* Hf2B (R3m): HSE06 hybrid DFT calculated energy gap 0.0 eV
* rhombohedral molybdenum disulphide: HSE06+D3(BJ) calculated energy gap 1.3 eV
* silver (#225), (111) biaxial strain, ε = +3%: PET-MAD-S 1.6 (machine-learned potential) average volume per atom 18 Å3/atom [measured: unstrained Ag (Fm-3m): volume 17.06 Å³/atom (diffraction)]
* TiTeH2 (R-3m): rSCAN DOS within ~0.2 eV of E_F 0.180 states/eV per atom
* ScSnIO6 (P312): MS1 average volume per atom 14 Å3/atom
* In2AgNi3Au2 (#21): DFT (PBEsol) longitudinal acoustic velocity (polycrystalline average) 3.930 km s⁻¹, aggregate shear-wave velocity V_S 1.531 km s⁻¹, Debye temperature from elastic wave velocities 209.0 K
* ZnVCaF6 (#149), (0001) biaxial strain, ε = +1.2%: CAM-B3LYP calculated energy gap 6.2 eV
* Pb5Se4Te (#12): vdW-DF3-opt1 (remark: doubtful: it includes the strain energy of another functional's geometry) formation energy from the elements -0.5 eV per atom
* Ag2Hf (#191): DFT (PBEsol) C13 67.45 GPa, C33 232.8 GPa, C44 31.35 GPa, orientationally averaged unscreened plasma frequency 5.262 eV, unscreened plasma energy in the basal plane 4.771 eV, free-carrier plasma energy in the c direction 6.126 eV
* C15 Cr2Ta, under uniaxial strain of +1% in the [111] direction: MN12-SX calculated energy gap 0.0 eV
* ScZrTi2As2 (I4mm), on the lattice of ScZrTi2Sb2: HSE06 hybrid DFT calculated energy gap 0.0 eV
* RbCsH4As2 (#6): r2SCAN meta-GGA formation energy from the elements -0.3 eV per atom